Computed values

Task: estimate the optB86b-vdW result for HfTe5 (#63).
Answer: mass density 6.80 g/cm³, decomposition energy (negative if stable) -5 meV/atom and electronic DOS g(E_F) 0.08 per eV per atom
As measured, it has a density of 6.806 g/cm³ (298 K, pycnometry).

Q: What does derived from DFT (r2SCAN) give for Mn2MoP12 (#15)?
A: The starting DFT (r2SCAN) gap for G0W0 is 0.24 eV.

Q: What does r²SCAN give for CFO3RbSr (#187)?
A: The formation energy from the elements is -2.60 eV atom⁻¹.

Q: What does OFR2 give for Fe11Si5 (Pm-3m)?
A: The formation energy from the elements is -0.31 eV atom⁻¹.

Task: estimate the r²SCAN result for Ca3N2 (R-3c).
Answer: mass density 2.72 g/cm³, decomposition energy (negative if stable) 17 meV/atom and energy of cohesion 4.10 eV atom⁻¹
In the lab, Ca3N2 (Ia-3) shows a density of 2.63 g/cm³ (288 to 298 K).

Task: estimate the r²SCAN result for the (0001) surface of Ti3NbC2 (R-3m).
Answer: surface formation energy 1.98 J m-2

Q: What does r²SCAN give for BiIn (#129)?
A: The formation energy from the elements is -0.03 eV atom⁻¹.

Q: What does r²SCAN give for Co5U (#216)?
A: The mass density is 11.27 g/cm³, the decomposition energy (negative if stable) is 100 meV/atom, the energy of cohesion is 4.80 eV atom⁻¹ and the electronic DOS g(E_F) is 1.31 per eV per atom.

Task: estimate the GGA-PBEsol result for Cu8Rh (#139).
Answer: formation energy from the elements 0.02 eV atom⁻¹

Q: What does r2SCANh give for N4Th3 (#166)?
A: The V/N is 16.9 Å³ per atom.
In the lab, it shows a volume of 16.94 Å³/atom (diffraction).

Q: What does r²SCAN give for NTiZr (#59)?
A: The bulk modulus B is 162 GPa.

Task: estimate the r²SCAN result for Fe2CoGa (F-43m).
Answer: shear modulus μ 58 GPa and Young's modulus 156 GPa

Q: What does GGA-PBEsol give for a FeNb4P(100) slab (#124) (spin polarization neglected)?
A: The surface formation energy is 2.28 J m-2.

Task: estimate the r2SCAN+rVV10 result for the (001) surface of KGe3As3 (Pnma).
Answer: surface formation energy 0.36 J m-2

Task: estimate the r²SCAN result for Sc4Pt7Ga6 (Im-3m).
Answer: magnetic moment 0.00 μ_B/atom

Task: estimate the r²SCAN result for a beta-AuTi3(210) slab.
Answer: E_vac − E_F 3.87 eV

Task: estimate the r²SCAN result for a C2Ca(110) slab (#139).
Answer: surface formation energy 0.46 J m-2

Task: estimate the r²SCAN result for an alpha-Al(100) slab.
Answer: E_vac − E_F 4.33 eV
Experimentally, it has a work function of 4.2 eV (single crystal, (100) face, photoelectric).

Q: What does r2SCAN+rVV10 give for antiperovskite Ba3OSn?
A: The bulk modulus B is 43 GPa.

Q: What does r²SCAN give for Au6Ga5 (#8)?
A: The mass density is 12.78 g/cm³, the decomposition energy (negative if stable) is 111 meV/atom, the energy of cohesion is 3.23 eV atom⁻¹ and the electronic DOS g(E_F) is 0.32 per eV per atom.

Q: What does r²SCAN give for AsMnRh (#189)?
A: The formation energy from the elements is -0.52 eV atom⁻¹.

Task: estimate the PBEsol+DMFT at 600 K result for O6Ta2V (#136).
Answer: relative contribution of one type of magnetic ion to the states at the poorer band edge (DMFT) 7 %

Q: What does r2SCAN+rVV10 give for BaBrI (#62)?
A: The V/N is 36.9 Å³ per atom.

Q: What does r²SCAN give for Ba2CaO6W (#87)?
A: The magnetic moment is 0.00 μ_B/atom.